First-principles data

Crystal, Symmetry, Case, measured, Theory, Remark, Result
SmNiZn2, "Cmcm, orthorhombic", -, -, r2SCAN, -, crystal density 8.18 g/cm³; E_hull (compound itself excluded from the hull) -9 meV atom⁻¹; total density of states (TDOS) at E_F 0.44 per eV per atom
TiGe, "Pnma, orthorhombic", -, -, r2SCAN, -, ΔE for the lowest-energy site swap of two unlike atoms 4.43 eV
Cs2KGaF6, Fm-3m, -, -, r²SCAN+rVV10, -, hole self-trapping energy 1.62 eV; ε_STH − ε_VBM 4.15 eV
orthorhombic ZnSnN2, Pna21, (320) surface, -, r2SCAN, may be polar, surface energy σ 1.70 J/m2
PrH2I, R-3m, -, -, "derived from HSE06, and from the study of doping limits (r²SCAN+rVV10, against HSE06's band edges)", -, doping-limit window width 1.80 eV
NiAsO3, P-31m, -, -, "HSE06, on the structure from r²SCAN+U", -, clamped-ion dielectric permittivity ε(∞) 3.89
Ca2MoO5, "C2, monoclinic", "gap: HSE06, wavelength: 589, thickness: 500", -, "an independent-particle absorption spectrum (r²SCAN, shifted to HSE06's gap)", -, calculated absorption onset offset E_onset − E_g 0.13 eV; n(589 nm) 2.01; refractive-index anisotropy at 589 nm 0.164
trigonal platinum dibismuthide, "P31m, trigonal", -, -, r²SCAN+rVV10, -, total magnetic moment per atom 0.00 μ_B/atom
Li2ZnGeO4, Pc, -, -, HSE06, -, calculated band gap 5.09 eV
LaC2IO6, "C2/c, monoclinic", -, -, r²SCAN+rVV10, -, ε_STH − ε_VBM 1.49 eV; hole self-trapping energy 0.617 eV
CsSn2Br5, "I4/mcm, tetragonal", -, "optical gap 3.3 eV (powder, diffuse reflectance)", HSE06, -, calculated band gap 3.09 eV
beta-arsenic(III) telluride, "R-3m, rhombohedral", -, As2Te3 (C2/m): volume 28.45 Å³/atom (diffraction), HSE06+D3, -, cell volume per atom 25.9 A^3/atom
Y12Cu5Sb, "Immm, orthorhombic", (100) surface plane, -, r2SCAN, -, work function φ 3.00 eV
La3Nb8O24, "C2/m, monoclinic", -, -, r²SCAN+rVV10, with most of the surface rearranged, elongation of the equilibrium morphology 1.05; particle flatness (Wulff model) 1.01; relative area of the most exposed facet family in the Wulff construction 29 %; weighted surface energy of the Wulff shape 1.215 J/m2; E_f of a 5 nm nanoparticle -3.046 eV atom⁻¹; ECS sphericity 0.93
ZrSn2, "Fddd, orthorhombic", (111) surface plane, -, r2SCAN, -, surface energy σ 1.08 J/m2
MgZrAl2, "P4/mmm, tetragonal", -, -, r2SCAN, -, elongation of the equilibrium morphology 1.16; particle flatness (Wulff model) 1; relative area of the most exposed facet family in the Wulff construction 37.9 %; weighted surface energy of the Wulff shape 1.57 J/m2; E_f of a 5 nm nanoparticle -0.177 eV atom⁻¹; ECS sphericity 0.95
Zr5Ga2C3, "R-3m, rhombohedral", Cl interstitial defect, -, r2SCAN, with one Ga atom pushed out of its site, ΔV on adding one Cl atom 5.8 Å³
tin(IV) sulfide (SnS2), "Fd-3m, cubic", substitutional Sb on the Sn site, -, "the study of a defect (r²SCAN, against HSE06's band edges, with one trapped carrier's self-interaction removed)", -, "formation energy of the defect with the Fermi level at mid-gap, under growth conditions that favour it 0.04 eV"
CaGdO2, "R-3m, rhombohedral", C interstitial defect, -, r2SCAN, -, change in total cell magnetisation on addition of one carbon atom 0.42 μ_B
Zn2GeSiP4, "I-4, tetragonal", (110) surface plane, -, r²SCAN+rVV10, -, surface energy σ 1.09 J/m2
Tl4GeI6, "P4/mnc, tetragonal", -, -, HSE06, -, calculated band gap 2.30 eV
NiAuIn, "Imma, orthorhombic", -, -, r2SCAN, -, calculated band gap 0.00 eV
Hf3Ge, P42/n, interstitial H, -, PBEsol, -, interstitial hydrogen binding energy 1.00 eV; ΔV on adding one H atom 1.3 Å³; change in total cell magnetisation on addition of one hydrogen atom 0.00 μ_B
copper barium tin sulfide (BaCu2SnS4), "P3_121, trigonal", (0001) surface plane, -, r2SCAN, -, surface energy σ 0.53 J/m2